Simulation summary

With GGA-PBEsol, we obtain for Ge1 Hf1 Rh1 (P-62m, hexagonal) (at 8 GPa) a density of states within about 0.2 eV of the Fermi level of 0.627 states/eV per atom. Calculations on CdI2-type SnSe2 (+1.2% biaxial strain in the (0001) plane) with PBE+D3(BJ) yield a volume of 25.7 Å³/atom. In experiments on unstrained SnSe2 (P-3m1), the volume is 25.74 Å³/atom (diffraction). Calculations on CoPd2Fe (P4/mmm) with EAM (force field) yield a volume of 13.3 Å³/atom. Calculations on FeIn2S4 (Fd-3m) (+1.2% uniaxial strain along [001]) with PET-OMat-S (machine-learned potential) yield an energy relative to the unstrained cell of 0.586 meV/atom and a uniaxial stress, positive in tension of 0.708 GPa. With PBE+U, we obtain for F7 Fe2 K1 Na2 (I4/mmm, tetragonal) a largest spin moment on one atom of 3.760 μB. With GGA-PBE, we obtain for Hf7 Si8 Zr1 (Pmmm, orthorhombic) (remark: doubtful: it includes the strain energy of another functional's geometry) a formation energy of -0.48 eV/atom. Calculations on Ta (Fm-3m, cubic) with EAM (force field) (remark: doubtful: the cell is unstable against strain in DFT) yield an elastic constant C11 of 71.27 GPa, an elastic constant C12 of 148.3 GPa and an elastic constant C44 of 69.45 GPa. Calculations on Hg1 S1 Se1 Zn1 (P3m1, trigonal) (at 1 GPa) with GGA-PBE (remark: doubtful: the gap is so narrow that the bands may be inverted) yield a mean electron effective mass of 0.03 m_e. With DFT-LDA, we obtain for rutile VO2 (P42/mnm, tetragonal) a net magnetic moment of 0.29 μB/atom. With DFT-LDA, we obtain for Nb1 O4 V1 (Pmma, orthorhombic) (-1.5% uniaxial strain along [010]) a density of states within about 0.4 eV of the Fermi level of 0.451 states/eV per atom, a spin polarisation near the Fermi level of 41.88 % and a largest spin moment on one atom of 1.404 μB. Calculations on C1 N3 Ti4 (Cmmm, orthorhombic) with GGA-PBEsol yield a density of states within about 0.2 eV of the Fermi level of 0.353 states/eV per atom. With GGA-PBE, we obtain for In1 Pb1 Pt5 (P4/mmm, tetragonal) a density of 16.55 g/cm³, a mean distance to the nearest neighbour of 2.840 Å, a lattice constant a of 4.022 Å, a lattice constant c of 8.048 Å and a mean distance from the Pb site to its 8 nearest neighbours of 2.839 Å. Calculations on AlBP2 (P-6m2) with GW (G₀W₀@PBEsol) yield a calculated band gap of 1.45 eV. Calculations on AgIn3 (I4/mmm) with optB88-vdW yield a density of states within about 0.2 eV of the Fermi level of 0.425 states/eV per atom and a mean Fermi velocity of 12.49 10⁵ m/s. Calculations on Zn3HgTe4 (P63mc) with Stillinger-Weber (force field) (remark: without LO-TO splitting) yield a highest zone-center phonon frequency of 273 cm-1. Calculations on N6 Nb5 Ta1 (P-62m, hexagonal) (-0.8% biaxial strain in the (0001) plane) with GGA-PBEsol yield a density of states within about 0.4 eV of the Fermi level of 0.192 states/eV per atom, an energy relative to the unstrained cell of 3.361 meV/atom and a mean in-plane stress, positive in tension of -6.210 GPa. With GGA-PBE, we obtain for Nb1 O9 Sr3 Ti2 (P4/mmm, tetragonal) (-1.5% biaxial strain in the (001) plane) (remark: doubtful) a density of states within about 0.4 eV of the Fermi level of 0.180 states/eV per atom. Calculations on wurtzite ZnTe (P63mc, hexagonal) (+1% biaxial strain in the (0001) plane, other dimensions held) with GGA-PBE yield a mean distance to the nearest neighbour of 2.693 Å, a shortest distance from Te to its first shell of neighbours of 2.693 Å and a longest distance from Te to its first shell of neighbours of 2.695 Å. With GGA-PBEsol, we obtain for Pd1 Pt1 Si2 (Pmn21, orthorhombic) (+2.4% biaxial strain in the (100) plane, other dimensions held) a density of states within about 0.2 eV of the Fermi level of 0.254 states/eV per atom, an energy relative to the unstrained cell of 19.41 meV/atom and a mean in-plane stress, positive in tension of 8.497 GPa. With MACE-MPA-0 (machine-learned potential), we obtain for Ce1 O1 Te1 (F-43m, cubic) a lowest optical phonon at the zone centre (negative if imaginary) of -136.9 cm⁻¹. With GGA-PBEsol, we obtain for α-LiH2N (-3% biaxial strain in the (110) plane) a volume of 7.4 Å³/atom. As measured, unstrained LiH2N (I-4) has a volume of 8.13 Å³/atom (diffraction). With PET-OMAD-S+D3(BJ) (machine-learned potential), we obtain for perovskite CsCdF3 (-0.8% biaxial strain in the (001) plane) an energy relative to the unstrained cell of 0.959 meV/atom and a mean in-plane stress, positive in tension of -1.124 GPa. Calculations on BaIn2Si2 (P4mm) with PW91 yield a volume of 32.4 Å³/atom. Calculations on a two-dimensional (2D) nanosheet of In1 S1 with DFT-LDA yield an electron affinity of 5.03 eV. Calculations on Ca2BiNbO6 (I4/m) (on the lattice of Ca2BiVO6) with GGA-PBE yield a mean distance to the nearest neighbour of 2.082 Å and a mean distance from the Nb site to its 6 nearest neighbours of 1.965 Å. With MACE-MPA-0 (machine-learned potential), we obtain for Zr2NiCo3 (R-3m) a volume of 13.9 Å³/atom. With GGA-PBEsol, we obtain for Hf1 O8 Si2 W1 (Imm2, orthorhombic) (+2% biaxial strain in the (001) plane, other dimensions held) (remark: doubtful: the gap is so narrow that the bands may be crossed or inverted) a calculated smallest direct gap of 0.121 eV. Calculations on HfNbGe4 (F222) (+1.5% biaxial strain in the (001) plane) with PET-MAD-S 1.6 (machine-learned potential) yield an energy relative to the unstrained cell of 4.670 meV/atom and a mean in-plane stress, positive in tension of 2.867 GPa. Calculations on B1 HfC with r²SCAN (remark: without LO-TO splitting) yield a highest zone-center phonon frequency of 422 cm-1. Calculations on Hf2NbC3 (P-3m1) with SevenNet-0 (machine-learned potential) yield a volume of 12.2 Å³/atom. Calculations on O8 Si3 Sn1 (C2, monoclinic) with LAK (remark: doubtful) yield a hole mass (harmonic mean over directions) of 4.445 m_e. Calculations on rock-salt ZrC (Fm-3m, cubic) (+4.5% uniaxial strain along [001], other dimensions held) with GGA-PBEsol yield a density of states within about 0.2 eV of the Fermi level of 0.160 states/eV per atom and a mean Fermi velocity of 5.482 10⁵ m/s.